r²SCAN run on La2MgO4 (space group No. 138) finished: magnetic moment per atom = 0.00 μ_B/atom
GW (G0W0@HSE06) run on NaBaSeF (space group No. 129), start: HSE06 finished: theoretical bandgap = 5.03 eV
r²SCAN run on Li2Fe2OSe3 (space group No. 7) finished: magnetic moment per atom = 0.00 μ_B/atom
PBEsol+DMFT at 600 K run on Ba4CoO5 (space group No. 129), double counting: following, kelvin: 600 finished: magnetic-ion PDOS normalized to the total DOS at the poorer DMFT gap edge (0 when the gap is absent or determined by a wide band) = 0.0 %
r²SCAN+U run on CaCo4O5 (space group No. 4) finished: average volume per atom = 12.8 Å³ per atom
GGA-PBE run on Ba2Er2Se3S2 (space group No. 36) (remark: 4f moments left out) finished: magnetic moment per atom = 0.00 μ_B/atom
r²SCAN run on Ba3Au (space group No. 148) finished: magnetic moment per atom = 0.00 μ_B/atom
GGA-PBE run on W3Si4N9 (space group No. 156) finished: magnetic moment per atom = 0.00 μ_B/atom
r²SCAN run on PbFCl-type barium bromide fluoride finished: average volume per atom = 25.5 Å³ per atom [expt.: volume = 25.20 Å³/atom (diffraction)]
r²SCAN+rVV10 run on rubidium lead trichloride (space group No. 63) finished: formation energy = -1.80 eV per atom
r²SCAN+rVV10 run on Tl2Hg3Se4 (space group Pnma) finished: formation energy = -0.32 eV per atom
r²SCAN run on LiLaS2 (space group No. 62) finished: ρ = 3.96 g/cm3, atomization energy per atom = 5.00 eV per atom
HSE06 run on tetragonal yttrium oxide chloride (space group No. 129) finished: theoretical bandgap = 6.45 eV
r²SCAN run on TaNbC2 (space group No. 141) finished: ρ = 11.06 g/cm3, signed distance to the hull of all other phases (positive above) = 22 meV atom⁻¹, atomization energy per atom = 8.07 eV per atom, Fermi-level density of states = 0.32 per eV per atom
r²SCAN+U run on Li7CuFe2O10 (space group No. 5) finished: ρ = 3.87 g/cm3, signed distance to the hull of all other phases (positive above) = 27 meV atom⁻¹
PBE force theorem, Monte Carlo run on Co6P (space group No. 123), transition: Curie finished: force-theorem Curie point = 805 K
GGA-PBE run on Cs2CeI6 (space group Fm-3m) finished: formation energy = -1.40 eV per atom
r²SCAN run on NaCuV2O6 (space group No. 146) finished: ρ = 4.58 g/cm3, signed distance to the hull of all other phases (positive above) = 80 meV atom⁻¹, atomization energy per atom = 5.27 eV per atom
r²SCAN+rVV10 run on Fr4HgSb2 (space group No. 166) finished: ρ = 5.72 g/cm3, signed distance to the hull of all other phases (positive above) = -59 meV atom⁻¹
HSE06 run on Cs2PbMo2O8 (space group No. 164) finished: theoretical smallest direct gap = 4.93 eV
r²SCAN run on MnIrPt (space group P4mm) finished: formation energy = -0.42 eV per atom
r²SCAN run on ZnW3N6 (space group No. 194) finished: shear modulus = 169 GPa, elastic modulus (E) = 433 GPa
r²SCAN+rVV10 run on tetragonal CsPb2Br5 (space group I4/mcm) finished: shear modulus = 11 GPa, elastic modulus (E) = 28 GPa
GGA-PBE run on LiRh (space group No. 221) finished: magnetic moment per atom = 0.00 μ_B/atom
r²SCAN+U run on Fe3F8·2H2O (space group C2/m) finished: ρ = 3.19 g/cm3, signed distance to the hull of all other phases (positive above) = -2 meV atom⁻¹
r²SCAN run on KMnCrSe2 (space group No. 66) finished: magnetic moment per atom = 0.00 μ_B/atom
r²SCAN run on Ra3Pr2O6 (space group No. 146) finished: formation energy = -2.96 eV per atom
r²SCAN run on Rb2FeVO5 (space group P21) finished: magnetic moment per atom = 0.00 μ_B/atom
r²SCAN run on Hf3Cu2AuIn3 (space group I-4m2) finished: ρ = 10.87 g/cm3, atomization energy per atom = 4.48 eV per atom, Fermi-level density of states = 0.05 per eV per atom
r²SCAN run on GdCoC (space group No. 131) finished: formation energy = -0.29 eV per atom
r²SCAN run on Hf2Al4C5 (space group No. 166) finished: average volume per atom = 11.8 Å³ per atom
r²SCAN run on europium(II) tungstate (space group No. 88) finished: ρ = 7.82 g/cm3, signed distance to the hull of all other phases (positive above) = -102 meV atom⁻¹, atomization energy per atom = 6.45 eV per atom